Calculated properties

Crystal; Space group; Method; Bulk modulus [GPa]; experimental value
Li2B4O7; I41cd; BLYP; 43; -
erbium vanadium oxide ErVO₄; I4₁/amd, tetragonal; MS2; 147; bulk modulus 134 GPa (single crystal, single-crystal XRD in helium)